First-principles data

Compound	Space group	System	experimental value	Functional	Calculated energy gap [eV]
monoclinic gallium oxide(100)	-	18.2 Å film	bulk Ga2O3 (β, C2/m): optical gap = 4.7 eV (single crystal, (100) face, UV transmission)	DFT-PBE	2.0
GaAlNP(11-20)	#160	3.5 Å film	-	DFT (LDA)	2.6
BaAgCuO2	#15	-	-	r²SCAN0	4.0
CoAgAl2	-	film, in (110) orientation,, about 8 Å thick (on the ordered crystal's own axes)	-	DFT-PBEsol	0.0
demicheleite-(I) (bismuth sulfoiodide)	#62	(010) surface plane, 4.2 Å film	bulk BiSI (Pnma): band gap = 1.63 eV (band-edge photoluminescence peak at room temperature)	PBE0@PBE	3.7
LiZn	-	film, in (111) orientation,, about 14 Å thick, with Ga for the outermost Zn	-	DFT-PBEsol	0.0
AlCu(11-20)	#166	7.0 Å film	bulk AlCu (body-centered orthorhombic): band gap = 0 eV (metallic, no gap)	vdW-DF	0.0
Janus SnSSe	#156	ultrathin sheet, 1 layer	SnSSe (alloy, P-3m1): band gap = 1.59 eV (nanostructure, diffuse reflectance)	LDA (VWN)	0.8
ReSTe(001)	#216	15.1 Å film	-	DFT-HSE06	0.0
FeCoNi2	Pmmm	-	-	DFT-r2SCAN	0.0
YSc2In2N5	#12	-	-	HSEsol	2.5
rock-salt gallium arsenide	#225	-	GaAs (F-43m): band gap = 1.43 eV (bulk)	DFT-r2SCAN	0.0